Task: estimate the PET-OMat-S (machine-learned potential) result for B4Ta2TiV (P2/m, #10).
Answer: volume 11.4 Å³/atom

Q: What does GGA-PBE give for AlAs3In2 (Cc, #9)?
A: The volume is 27.3 Å³/atom.

Task: estimate the vdW-DF-cx result for a neutral Y monovacancy in AlO6ScY2 (R-3, #148) (40-atom simulation cell, with respect to the elemental phases) (remark: doubtful: it includes the strain energy of another functional's geometry).
Answer: E_form 12.86 eV

Q: What does GGA-PBE give for ordered Hf0.5Ti0.5O2 (Pc, #7)?
A: The calculated VBM–CBM gap is 2.43 eV.
As measured, Hf0.5Ti0.5O2 (orthorhombic, Pbcn) has an optical gap of 3.42 eV (nanostructure, nanocrystalline sputtered film, allowed indirect transition, optical transmission).

Task: estimate the DFT-LDA result for the (110) surface of diamond cubic Si (Fd-3m) (5.8 Å film, hydrogen-capped).
Answer: excess energy per unit surface area vs. the bulk and free H2 molecules 0.110 J/m^2

Task: estimate the GGA-PBE result for Ag3H4LiPd2(010) surface (Amm2, #38) (d_slab = 4.6 Å).
Answer: mean density of states in a window of roughly ±0.2 eV centred on EF 0.138 states/eV per atom

Task: estimate the HSE06 hybrid DFT result for the (100) surface of InAl2PAs2 (Imm2) (4.1 Å film).
Answer: calculated VBM–CBM gap 2.60 eV

Q: What does vdW-DF-cx give for γ-InSe (R3m)?
A: The calculated VBM–CBM gap is 0.25 eV.
Measurements on InSe (R3m) find a band gap of 1.25 eV (γ, single crystal, 298 K, PL peak energy, exfoliated multilayer flake about 20 nm thick, photoluminescence).

Task: estimate the DFT-LDA result for Al5Cu(100) surface (Cmmm, #65) (d_slab = 5.9 Å).
Answer: mean density of states in a window of roughly ±0.2 eV centred on EF 0.438 states/eV per atom

Task: estimate the GGA-PBEsol result for a neutral O monovacancy in α-PbO2-type germanium oxide (supercell size: 24 atoms, chemical potential limit: O-rich).
Answer: E_form 4.40 eV

Q: What does AM05 give for NbC (P-6m2)?
A: The volume is 11.5 Å³/atom.
Measurements on NbC (Fm-3m) find a volume of 11.16 Å³/atom (diffraction).

Q: What does r2SCAN meta-GGA give for a neutral C-on-N antisite in Hf2CN (R-3m) (28-atom cell)?
A: The avg. 1NN radial relaxation around the defect (+ outward, − inward) is -0.015 Å and the largest host-atom relaxation distance is 0.018 Å.

Task: estimate the GGA-PBEsol result for the (11-20) surface of PtCoO2 (R-3m) (8.4 Å film).
Answer: surface formation energy 1.86 J/m^2

Q: What does GGA-PBE give for L10 PtZn(110) surface (d_slab = 8.1 Å)?
A: The average nearest-neighbor distance is 2.660 Å, the slab thickness between the outermost nuclei is 6.288 Å and the minimum distance between any two atoms is 2.627 Å.

Task: estimate the PBEsol0 result for GaInTe4Zn (I-4, #82).
Answer: calculated VBM–CBM gap 2.15 eV

Q: What does r2SCAN meta-GGA give for a neutral N monovacancy (next to 2 Ta) in N4NbO4Ta3 (Cm, #8) (36 atoms/cell)?
A: The avg. 1NN radial relaxation around the defect (+ outward, − inward) is 0.045 Å and the largest host-atom relaxation distance is 0.300 Å.

Q: What does DFT-LDA give for CuAu-ordered Ga2AsP (P-4m2)?
A: The bulk modulus K is 81 GPa.

Task: estimate the GGA-PBE result for a (001) film of Ta2WSi6 (about 13 Å thick ({0001} on the underlying hexagonal axes)).
Answer: unit-cell edge length a 4.738 Å, cell length b 8.293 Å, average nearest-neighbor distance 2.549 Å and separation of the outermost nuclei along the surface normal 11.10 Å

Task: estimate the GGA-PBEsol result for the (010) surface of In4AlP3Sb2 (R3m) (8.6 Å film).
Answer: electron affinity (EA) 3.99 eV

Task: estimate the PBE+D3(BJ) result for a film, in (111) orientation, of Ga3Lu (approximately 10 Å thick, with Tl on the outermost Ga sites).
Answer: mean density of states in a window of roughly ±0.2 eV centred on EF 0.461 states/eV per atom

Task: estimate the LAK result for Al on the Zn site (site 1 of 2) in CdMg3O6Zn2 (P3m1, #156) (1 out of 6).
Answer: calculated maximum gap around the Fermi energy 1.228 eV and calculated ε(lowest unoccupied) − ε(highest occupied) 0.000 eV

Task: estimate the GGA-PBEsol result for Mn on the Ni site (next to 9 Al, 1 Cu and 4 Ni) in Al3CuNi2 (P4mm, #99) (1 out of 8).
Answer: mean density of states in a window of roughly ±0.4 eV centred on EF 0.434 states/eV per atom, spin polarization around the Fermi energy -0.45 %, net spin magnetic moment per cell 0.894 Bohr magnetons and maximum site-projected spin moment 0.777 Bohr magnetons

Task: estimate the GGA-PBEsol result for lanthanum tantalate (LaTaO4) (I-4m2, #119).
Answer: unit-cell edge length a 4.017 Å, unit-cell parameter c 11.90 Å, density ρ 6.638 g/cm^3, average nearest-neighbor distance 2.033 Å and minimum distance between any two atoms 1.969 Å

Task: estimate the WC result for rock-salt silver(I) chloride(001) surface (Fm-3m, #225) (d_slab = 13.6 Å).
Answer: electron affinity (EA) 4.51 eV
In the lab, AgCl (Fm-3m) shows an electron affinity of 3 eV.